Computed values

Q: What does DFT (PBEsol) give for ordered W0.25Mo0.75C (Imm2)?
A: The heat of formation is -0.23 eV/atom.

Q: What does rev-vdW-DF2 give for MoCrC2 (molybdenum chromium carbide) (P-3m1) (remark: doubtful: it includes the strain energy of another functional's geometry)?
A: The heat of formation is -0.01 eV/atom.

Task: estimate the SevenNet-l3i5 (machine-learned potential) result for trirutile-type TiLi2F6.
Answer: heat of formation -3.29 eV/atom

Q: What does MACE-MPA-0 (machine-learned potential) give for Y2ScAlO6 (P-6m2)?
A: The heat of formation is -3.52 eV/atom.

Task: estimate the MACE-MPA-0 (machine-learned potential) result for demicheleite-(I) (BiSI).
Answer: heat of formation -0.50 eV/atom
Experiment gives BiSI (Pnma) a formation enthalpy of -121.2 kJ/mol, or -0.4187 eV/atom (powder, 298 K, EMF with an ionic-liquid electrolyte).

Task: estimate the DFT (LDA) result for a two-dimensional (2D) nanosheet of Nb2PdO3S3 (Cm) (number of layers: 1) (remark: doubtful: it includes the strain energy of another functional's geometry).
Answer: heat of formation -1.62 eV/atom

Task: estimate the DFT (LDA) result for hexagonal MgCsCl3 (P63/mmc) (remark: doubtful: it includes the strain energy of another functional's geometry).
Answer: heat of formation -2.13 eV/atom

Task: estimate the rev-vdW-DF2 result for a two-dimensional (2D) nanosheet of BP (P63/mmc) (number of layers: 1).
Answer: heat of formation 0.08 eV/atom

Task: estimate the DFT (PBEsol) result for ordered Hf0.5Zr0.5H2 (Imma).
Answer: heat of formation -0.63 eV/atom

Q: What does DFT (PBEsol) give for GeTiN2O (P21)?
A: The heat of formation is -1.26 eV/atom.

Task: estimate the DFT (PBEsol) result for Na3YCl6 (R-3).
Answer: heat of formation -2.05 eV/atom

Q: What does DFT (PBEsol) give for SnGeSi2O8 (P1)?
A: The heat of formation is -2.19 eV/atom.

Q: What does DFT (PBEsol) give for Ag2Li2SO (Immm) (remark: doubtful: it includes the strain energy of another functional's geometry)?
A: The heat of formation is -0.82 eV/atom.

Q: What does DFT (LDA) give for PbZrS3 (lead zirconium sulfide) (Pnma)?
A: The heat of formation is -1.27 eV/atom.

Task: estimate the DFT (PBEsol) result for Cd3ZnHfSrSb4 (Pm).
Answer: heat of formation -0.22 eV/atom

Q: What does SevenNet-0 (machine-learned potential) give for HfTiTaNbB8 (Pmmm)?
A: The heat of formation is -0.92 eV/atom.

Task: estimate the rev-vdW-DF2 result for PdPtTe2 (R3m) (remark: doubtful).
Answer: heat of formation -0.29 eV/atom

Task: estimate the DFT (PBEsol) result for BiCu2SbS4 (Pmn21).
Answer: heat of formation -0.31 eV/atom

Task: estimate the DFT (PBEsol) result for δ′-Ti2N (I41/amd).
Answer: heat of formation -1.48 eV/atom
Experimentally, Ti2N (P42/mnm) has a formation enthalpy of -397.4 kJ/mol (handbook value quoted as experimental).

Q: What does DFT (PBEsol) give for BaAgNiP2 (barium silver nickel phosphide) (I-4m2)?
A: The heat of formation is -0.50 eV/atom.

Q: What does DFT (PBE) give for GeSi3O8 (P3)?
A: The heat of formation is -2.49 eV/atom.

Task: estimate the PET-OMAD-S (machine-learned potential) result for AlBN2 (R3m).
Answer: heat of formation -1.06 eV/atom

Q: What does DFT (PBEsol) give for TiGeSi (P21/c)?
A: The heat of formation is -0.59 eV/atom.

Task: estimate the SCAN result for α-Bi2Mg3 (P-3m1) (remark: doubtful: it includes the strain energy of another functional's geometry).
Answer: heat of formation -0.26 eV/atom
Experiment gives Bi2Mg3 (P-3m1) a formation enthalpy of -36.5 kcal/mol.